First-principles data

niobium carbide (space group No. 194) by DFT (PBEsol) => density of states within about 0.2 eV of the Fermi level 0.480 states/eV per atom, shear modulus (Hill average) 147.9 GPa, Young's modulus (Hill average) 383.8 GPa, elastic constant C11 564.4 GPa, elastic constant C12 176.6 GPa, elastic constant C13 198.8 GPa [experiment: NbC (Fm-3m): Young's modulus 580 GPa; NbC (cubic, Fm-3m): shear modulus 200 GPa (293 K)]
LiBC (space group P63/mmc) by DFT (PBEsol) (remark: doubtful) => lowest optical phonon at the zone centre (negative if imaginary) 178.6 cm⁻¹, lattice thermal conductivity along the c axis at 300 K 23.52 W/(m K)
zinc-blende ZnS (space group F-43m) by revPBE => hole mass (harmonic mean over directions) 0.378 m_e [experiment: hole mass 0.59 m_e (zincblende, 300 K)]
moissanite-6H (silicon carbide), ε_[0001] = +3%, uniaxial by GFN1-xTB (tight binding) => hole mass (harmonic mean over directions) 0.995 m_e, energy relative to the unstrained cell 12.88 meV/atom, uniaxial stress, positive in tension 12.05 GPa [experiment: unstrained SiC (6H, P63mc): hole mass 1 m_e (single overall value)]
periclase (magnesium oxide), at p = 3 GPa by PET-OMAD-S (machine-learned potential) (remark: without LO-TO splitting) => highest zone-center phonon 414 cm-1 [experiment: MgO (rocksalt, Fm-3m) at ambient pressure: highest zone-centre phonon 401 cm⁻¹ (powder, IR absorption)]
PdS (space group P63/mmc), on the lattice of NiS by DFT (PBEsol) => lowest optical phonon at the zone centre (negative if imaginary) 128.3 cm⁻¹
Ca3AsCl3 (space group No. 221) by PET-MAD-S 1.6 (machine-learned potential) => mean lattice thermal conductivity at 300 K 3.682 W/(m K), mean lattice thermal conductivity at 300 K with a single isotope of each element 3.735 W/(m K)
SnCu2Ag (space group No. 187) by DFT (PBEsol) (remark: without LO-TO splitting) => highest zone-center phonon 272 cm-1
B2 TlLa by r2SCAN meta-GGA => density of states within about 0.2 eV of the Fermi level 0.750 states/eV per atom, mean Fermi velocity 3.122 10⁵ m/s
CuYO2 (space group No. 166), at the lattice parameters of LaCuO2 by DFT (PBEsol) => mean distance to the nearest neighbour 1.981 Å, mean distance from the Y site to its 6 nearest neighbours 2.405 Å
ZnIr2Zr (space group No. 225) by DFT-LDA => density of states within about 0.2 eV of the Fermi level 0.119 states/eV per atom
lanthanum scandate (space group No. 187) by DFT (PBEsol) => elastic constant C33 344.7 GPa, elastic constant C44 23.46 GPa, Poisson's ratio (Hill average) 0.355, longitudinal speed of sound in a polycrystal 6.282 km/s, transverse speed of sound in a polycrystal 2.974 km/s, elastic Debye temperature 378.1 K
wurtzite aluminum nitride, ε_[11-20] = -1.5%, uniaxial by rSCAN => volume 10.3 Å³/atom [experiment: unstrained AlN (P63mc): volume 10.43 Å³/atom (diffraction)]
rock-salt SrTe (space group Fm-3m), -3% uniaxial strain along [001], other dimensions held by GW (G0W0 from PBE) => calculated smallest direct gap 3.378 eV [experiment: unstrained SrTe (Fm-3m): smallest direct gap 3.6 eV (optical spectroscopy)]
RhNiAl2 (space group P4/mmm) by DFT (PBEsol) => formation energy -0.86 eV/atom
wurtzite zinc oxide, at p = 6 GPa by DFT (PBEsol) => lowest optical phonon at the zone centre (negative if imaginary) 85.33 cm⁻¹, mean lattice thermal conductivity at 300 K 43.74 W/(m K), lattice thermal conductivity across the c axis at 300 K 40.23 W/(m K), lattice thermal conductivity along the c axis at 300 K 50.76 W/(m K), mean lattice thermal conductivity at 300 K with a single isotope of each element 49.25 W/(m K) [experiment: ZnO (P63mc) at ambient pressure: thermal conductivity 55 W/(m K) (along c, 295 K, time-domain thermoreflectance); ZnO (wurtzite, P63mc) at ambient pressure: thermal conductivity 60 W/(m K) (300 K), thermal conductivity 60 W/(m K) (in the basal plane)]
γ-MoC (space group P-6m2) by DFT (PBEsol) => density of states within about 0.2 eV of the Fermi level 0.210 states/eV per atom, mean Fermi velocity 5.706 10⁵ m/s, Drude plasma energy (mean over directions) 4.289 eV, Drude plasma energy (in the basal plane) 4.445 eV, Drude plasma energy (along c) 3.959 eV, resistivity times mean free path, ρλ (mean over directions) 16.12 10⁻¹⁶ Ω m²
cadmium telluride (space group No. 36) by DFT (PBEsol) => lattice constant a 4.588 Å, lattice constant b 7.938 Å, lattice constant c 7.521 Å, density 5.820 g/cm³, mean distance to the nearest neighbour 2.811 Å, mean distance from Te to its 4 nearest neighbours 2.812 Å [experiment: CdTe (F-43m): density 5.85 g/cm³ (polycrystal, hot-pressed)]
β-PbLi (space group No. 221) by DFT (PBEsol) => elastic constant C44 17.25 GPa, Poisson's ratio (Hill average) 0.321, longitudinal speed of sound in a polycrystal 2.612 km/s, transverse speed of sound in a polycrystal 1.342 km/s, elastic Debye temperature 160.6 K
NaCl-type indium monotelluride, at p = 3 GPa by DFT (PBEsol) (remark: without LO-TO splitting) => highest zone-center phonon 105 cm-1
layered RhLiO2 by DFT (PBEsol) => elastic constant C33 162.1 GPa, elastic constant C44 35.11 GPa, Poisson's ratio (Hill average) 0.328, longitudinal speed of sound in a polycrystal 5.610 km/s, transverse speed of sound in a polycrystal 2.842 km/s, elastic Debye temperature 450.3 K
BiLi2Na (space group No. 225) by PET-OMat-S (machine-learned potential) => mean lattice thermal conductivity at 300 K 1.708 W/(m K), mean lattice thermal conductivity at 300 K with a single isotope of each element 1.725 W/(m K)
Ru2LaSi2 (space group No. 139) by r2SCAN meta-GGA => resistivity times mean free path, ρλ (along c) 10.30 10⁻¹⁶ Ω m²
NbTaMoC3 (space group No. 107) by DFT (PBEsol) => volume 10.7 Å³/atom